V2BC (#38) was studied in r²SCAN+rVV10, where its cell volume per atom equals 8.5 Å3/atom.

Within r2SCAN, stannite-type Cu2HgSiTe4 (-0.8% axial strain in the [100] direction) (remark: without LO-TO splitting) is found to have a top zone-centre optical mode of 351 cm-1.

Within r2SCAN, BaPd4O8 (#166) (same cell size and shape as BaNi4O8) (remark: doubtful: a missing or small moment may come from starting with too little spin, or none) is found to have a theoretical E_gap of 0.00 eV.

BaSr5Se2Te4 (#12) was studied in r2SCAN, where its volumetric mass density equals 4.734 g/cm³, its mean nearest-neighbour distance equals 3.261 angstrom, its unit-cell parameter a equals 8.111 angstrom, its lattice constant b equals 14.08 angstrom, its lattice parameter c equals 8.109 angstrom and its β (conventional cell) equals 109.6 degrees.

Within rigid-ion Morse (force field), BaMgO2 (#129) (remark: doubtful: the cell is unstable against strain in DFT) is found to have a c11 of 119.2 GPa, a c12 of 133.8 GPa, a c13 of 30.08 GPa, a c33 of 163.3 GPa and a c44 of 25.25 GPa.

BaLaS2F (#129) ((100) in-plane biaxial strain of +1%) was studied in HSE06, where its lowest Γ-point phonon frequency excluding acoustic modes (imaginary reported as negative) equals 13.66 cm-1.

TaTi3C2N2 (#156) was studied in PBEsol, where its cell volume per atom equals 10.4 Å3/atom.

Within MACE-MPA-0 (machine-learned potential), RbNa2TeH (P4/mmm) (remark: without LO-TO splitting) is found to have a top zone-centre optical mode of 987 cm-1.

Bi4Te3S3 (#31) was studied in LDA (remark: doubtful), where its CBM effective mass equals 0.26 m_0.

Within HSE06, FeCuN (#129) (at 4 GPa) is found to have a cell volume per atom of 10.6 Å3/atom.

K5CuSbAs (R3m) was studied in PBEsol, where its c33 equals 48.18 GPa, its c44 equals 1.97 GPa and its Poisson's ratio (Voigt–Reuss–Hill average) equals 0.348.

Within PET-OMAD-S (machine-learned potential), Mg4SSe3 (#221) (at 3 GPa) is found to have a mean phonon thermal conductivity κph at a temperature of 300 K of 12.17 W/m-K and a directionally averaged lattice thermal conductivity at 300 K without isotope scattering of 12.52 W/m-K.

MgTlAsCl6 (#149) was studied in PBEsol, where its c13 equals 15.21 GPa, its c33 equals 19.90 GPa, its c44 equals 8.79 GPa, its Poisson's ratio (Voigt–Reuss–Hill average) equals 0.328, its longitudinal wave velocity of the polycrystalline aggregate equals 3.039 km/s and its transverse wave speed cT in a polycrystalline solid equals 1.538 km/s.

Cd2PbSe2S2 (#42) was studied in TASK, where its theoretical minimum direct band gap equals 1.226 eV.

GaPSe4 (P-42c) (at 0.5 GPa) was studied in HSE06+D3, where its unit-cell parameter a equals 6.068 angstrom, its lattice parameter c equals 9.020 angstrom, its volumetric mass density equals 4.166 g/cm³, its mean nearest-neighbour distance equals 2.249 angstrom, its distance from selenium to the closest atom in its first coordination shell equals 2.218 angstrom and its d_max from Se to its first coordination shell equals 2.404 angstrom.

Within optB88-vdW, LuTa2Ru3 (#123) (remark: doubtful: it includes the strain energy of another functional's geometry) is found to have a ΔEf of -0.48 eV per atom.

Within SCAN, MgAuAgIn (F-43m) (on the lattice of MgIrAgIn) is found to have a DOS near EF (about ±0.2 eV) of 0.193 states/eV per atom and an average electron speed at the Fermi level of 14.49 10⁵ m/s.

Ca4Cu3AuGa2 (#8) ((001) in-plane biaxial strain of +2%) was studied in PET-MAD-S 1.6 (machine-learned potential) (remark: without LO-TO splitting), where its top zone-centre optical mode equals 210 cm-1.

LaBiO2I2 (P4mm) was studied in SevenNet-l3i5+D3(BJ) (machine-learned potential), where its cell volume per atom equals 25.7 Å3/atom.

Ta3MoN2 (#156) was studied in PET-OMat-S (machine-learned potential) (remark: without LO-TO splitting), where its top zone-centre optical mode equals 549 cm-1.

AgCuCdSiTe4 (#82) ((110) in-plane biaxial strain of +1%) was studied in PBEsol, where its cell volume per atom equals 29.1 Å3/atom.

As measured, unstrained In2O3 (bixbyite) has a band gap of 2.7 eV (approximate, at zone centre, ARPES). Within GW (G0W0 from HSE06), In2O3 (#148) (sheared by +0.75% between the [11-20] and [1-100] axes) is found to have a theoretical E_gap of 3.02 eV.

Experiment gives unstrained ZrTe (P-6m2) a volume of 23.63 Å³/atom (diffraction). ZrTe (P4/nmm) (-1.2% biaxial strain in the (001) plane) was studied in vdW-DF3-opt1, where its cell volume per atom equals 24.2 Å3/atom.

Cu2ZnGeTeSe3 (P1) was studied in r2SCAN (remark: doubtful: the gap is so narrow that the bands may be inverted), where its hole effective mass mh* harmonically averaged over directions equals 0.151 m_0.

Within rVV10, LaH2I (#164) (remark: without LO-TO splitting) is found to have a top zone-centre optical mode of 1021 cm-1.

Within PET-OMat-S (machine-learned potential), CaZrRhAl (#216) is found to have a lowest Γ-point phonon frequency excluding acoustic modes (imaginary reported as negative) of 137.7 cm-1.

Within PBEsol, La2RuGe (#38) is found to have a cell volume per atom of 24.2 Å3/atom.

Within LDA, HfTaGa (#46) is found to have a ΔEf of -0.38 eV per atom.

Within PBEsol, ZnIn4P4Se (#160) is found to have a B0 of 65 GPa.

LaAgO3 (#40) (same cell size and shape as LaCuO3) was studied in PBEsol, where its theoretical minimum direct band gap equals 1.378 eV.

Within HSE06, TlInCd2F4Cl2 (#107) (at 1 GPa) is found to have a theoretical minimum direct band gap of 3.321 eV.

Within HSEsol, AlNbMo4 (#164) is found to have a c33 of 396.7 GPa, a c44 of 75.62 GPa, a Poisson's ratio (Voigt–Reuss–Hill average) of 0.343, a longitudinal wave velocity of the polycrystalline aggregate of 6.220 km/s, a transverse wave speed cT in a polycrystalline solid of 3.045 km/s and a Debye characteristic temperature from elastic data of 409.2 K.